Calculated properties

[GW (G₀W₀@r2SCAN)] KBaP [F4̄3m], (110) in-plane biaxial strain of +1.2%: calculated minimum direct band gap = 2.225 eV
[DD-PBE0] SrPS₄ [P1̄]: calculated minimum direct band gap = 3.704 eV
[HSE06+D3(BJ)] Ta3SBr7 [Cm], +3% uniaxial strain along [010]: calculated minimum direct band gap = 1.580 eV, optical transition energy (median) = 6.430 eV
[GW (G₀W₀@HSE06)] chalcopyrite silver gallium sulfide [I4̄2d], (100) in-plane biaxial strain of -1.6%: calculated minimum direct band gap = 2.610 eV; vs measured: unstrained AgGaS2 (chalcopyrite, I-42d): band gap = 2.7 eV (298 K)
[WC] KScBi2O6 [R3]: calculated minimum direct band gap = 0.336 eV
[M11] Pb₃ZnSSe₃ [Amm2]: calculated minimum direct band gap = 5.332 eV
[r2SCAN0] Sc2SSe2 [Immm]: calculated minimum direct band gap = 2.842 eV
[DD-PBE0] RbScS₂ [P6₃/mmc]: calculated minimum direct band gap = 4.047 eV
[PBEsol] Ca₂TiSnPN₃ [Pm], (001) in-plane biaxial strain of +1.2%: calculated minimum direct band gap = 0.156 eV
[evGW0@PBEsol] C₁₀H₆I₆N₂O₂ [P1̄]: calculated minimum direct band gap = 2.916 eV
[B1WC] Na₄MgSi₂Se₆ [C2], [100] axis strained uniaxially by -3%: calculated minimum direct band gap = 3.756 eV; vs measured: unstrained Na4MgSi2Se6 (monoclinic, C2): band gap = 2.85 eV
[WC] MgCu₂TiTe₄ [I4̄2m]: calculated minimum direct band gap = 0.587 eV
[HSE06] Mg₂HgZnS₄ [Cm], (010) in-plane biaxial strain of -1.5%: calculated minimum direct band gap = 2.538 eV, optical transition energy (median) = 7.534 eV, strain energy = 3.465 meV/atom, average in-plane stress (tensile positive) = -1.560 GPa
[r2SCAN] B3 beryllium telluride, (111) in-plane biaxial strain of +1.6%, no out-of-plane cell relaxation: calculated minimum direct band gap = 3.942 eV; vs measured: unstrained BeTe (zinc blende, F-43m): smallest direct gap = 4.1 eV (300 K, optical reflection)
[HSE06+D3] C2ZnN2 [I-42d]: calculated minimum direct band gap = 7.292 eV
[EV93] La₂MoO₆ [I4̄2m], at a pressure of 12 GPa: calculated minimum direct band gap = 3.692 eV; vs measured: La2MoO6 (I-42m) at ambient pressure: band gap = 3.65 eV (powder, absorption edge from reflection spectrum)
[GW (G₀W₀@HSE06)] sulfur (S) [C2/m]: calculated minimum direct band gap = 2.446 eV
[HSE06] tin telluride (SnTe) [Pnma], [010] axis strained uniaxially by -0.5%: calculated minimum direct band gap = 0.967 eV; vs measured: unstrained SnTe (NaCl type, Fm-3m): band gap = 0.18 eV (300 K)
[r2SCAN] LaHgSbS [R3̄m], (0001) in-plane biaxial strain of -2.4% (remark: doubtful: the gap is so narrow that the bands may be crossed or inverted): calculated minimum direct band gap = 0.048 eV
[DD-RSH-CAM] Na4CdAs2 [R-3m]: calculated minimum direct band gap = 1.549 eV
[r2SCAN+D3(BJ)] AlGeTe₃ [P3̄1m]: calculated minimum direct band gap = 1.498 eV
[LDA] cadmium hexafluorozirconate (CdZrF₆) [Cmme], same cell size and shape as PbZrF₆: calculated minimum direct band gap = 3.914 eV
[r2SCAN] calcium peroxide (CaO₂) [I4/mmm], at a pressure of 4 GPa: calculated minimum direct band gap = 3.621 eV
[HSE12] PdTeO3 [P21/m], +2% biaxial strain in the (001) plane: calculated minimum direct band gap = 3.174 eV, optical transition energy (median) = 7.810 eV
[PBEsol] PbGe₃O₈ [Immm]: calculated minimum direct band gap = 0.409 eV
[HSE06+D3(BJ)] C₅H₅NTe₃ [P1̄], (001) in-plane biaxial strain of -1.2%: calculated minimum direct band gap = 0.914 eV
[DD-RSH-CAM] Rb₄TeSSe₄ [Cm], (100) in-plane biaxial strain of +2.4%, no out-of-plane cell relaxation: calculated minimum direct band gap = 2.417 eV
[HSE06] K₂TiBr₄I₂ [C2/m]: calculated minimum direct band gap = 2.473 eV, optical transition energy (median) = 7.191 eV
[HSE06] Sr₂LaNbO₆ [C2/m]: calculated minimum direct band gap = 4.909 eV
[LDA] Rb₂SBr₄ [I4/mmm]: calculated minimum direct band gap = 1.876 eV
[HSE06] MgCdHgSe₃ [C222₁]: calculated minimum direct band gap = 1.504 eV
[PBEsol] SrO2 [Pnma], at 10 GPa: calculated minimum direct band gap = 3.956 eV